First-principles data

calcite (calcium carbonate) / revTPSS, Reuss's bound, as under hydrostatic pressure / bulk elastic modulus: 72 GPa; vs measured: bulk modulus = 76.8 GPa (calcite, isotropic polycrystalline average)
K3SmAs2S8 (C2/c, #15), on the r2SCAN+rVV10 structure / r2SCANh (remark: 4f levels left out) / theoretical bandgap energy: 2.68 eV; vs measured: band gap = 2.2 eV (UV/vis/NIR spectroscopy)
AgAuTe4 (P2/c) / GGA-PBE (remark: without LO-TO splitting) / highest optical phonon frequency at Γ: 163 cm-1; vs measured: highest zone-centre phonon = 158 cm⁻¹ (300 K, polarized Raman)
AgAsSe2 (R-3m, #166) / revPBE+D3 / volume per atom: 20.4 Å³/atom; vs measured: volume = 22.54 Å³/atom (diffraction)
GdPt2 (Fd-3m, #227) / HSE06+D3 / formation energy per atom: -1.22 eV per atom; vs measured: formation enthalpy = -299.9 kJ/mol (powder, direct synthesis calorimetry)
KAg2SbS4 (I-42m, #121) / LAK / volume per atom: 26.8 Å³/atom; vs measured: volume = 25.01 Å³/atom (diffraction)
CsMnBr3 (cesium manganese tribromide) (P6_3/mmc, #194) / HSE06+D3 / theoretical E_g^dir: 4.75 eV
1T-titanium(IV) sulfide (P-3m1, #164) / RPBE (remark: it relaxed far from the starting structure) / volume per atom: 26.6 Å³/atom; vs measured: volume = 19.14 Å³/atom (diffraction)
Ba2Cu3O4Cl2 (I4/mmm) / LAK / magnetic moment: 0.09 μB/atom
α-lithia / rVV10 / unit-cell edge length a: 4.615 angstrom; vs measured: a = 4.61 Å (fluorite)
double perovskite Ca2AlNbO6 / r2SCANh / theoretical bandgap energy: 4.93 eV
NiO (nickel monoxide) (Fm-3m, #225) / r2SCAN+D3 (remark: D3 may have made this false) / volume per atom: 9.0 Å³/atom; vs measured: volume = 9.12 Å³/atom (diffraction)
Rb2CuCl4 (rubidium tetrachlorocuprate) (Cmce, #64) / r²SCAN / bulk elastic modulus: 18 GPa
rock-salt BaS (Fm-3m) / HSE06+D3 / static dielectric constant ε_0: 12.3; vs measured: static permittivity = 11.3
AlVTe2O8 (P21/c) / r2SCAN+rVV10, corrected for spin-orbit coupling / formation energy per atom: -2.01 eV per atom
LiCaAlF6 (lithium calcium hexafluoroaluminate) (P-31c, #163) / MS2 / shear modulus of a randomly oriented polycrystal: 38.4 GPa / effective isotropic Young modulus Y: 98.2 GPa / orientation-averaged Poisson's ratio: 0.278 / elastic constant C11: 123 GPa / elastic constant C12: 45.2 GPa / elastic constant C13: 54.0 GPa; vs measured: Young's modulus = 96 GPa
zinc-blende magnesium sulphide / r2SCAN+D4 / theoretical E_g^dir: 4.19 eV
NdAlGe (I41md) / GGA-PBEsol / volume per atom: 21.6 Å³/atom
TiS3 (titanium trisulfide) (P2_1/m, #11) / vdW-DF3-opt2 / volume per atom: 18.2 Å³/atom; vs measured: volume = 18.12 Å³/atom (293 K, diffraction)
Ag2VI3O11 (Pbca, #61) / GGA-PBE / volume per atom: 15.4 Å³/atom
spinel manganese thiochromite (Fd-3m, #227) / GGA-PBE / unit-cell edge length a: 10.043 angstrom; vs measured: a = 10.07 Å (spinel)
cubic BaZrO3 (Pm-3m) / BEEF-vdW / formation energy per atom: -3.35 eV per atom; vs measured: formation enthalpy = -1779.5 kJ/mol (298 K)
IrSn2 (Fm-3m, #225) / BLYP / formation energy per atom: -0.17 eV per atom
CaC2-type barium peroxide / HSE06+D3 (remark: of the electrons alone, at long wavelengths) / index of refraction: 1.81 / birefringence: 0.0758; vs measured: refractive index = 1.775 (at 589 nm, middle principal value)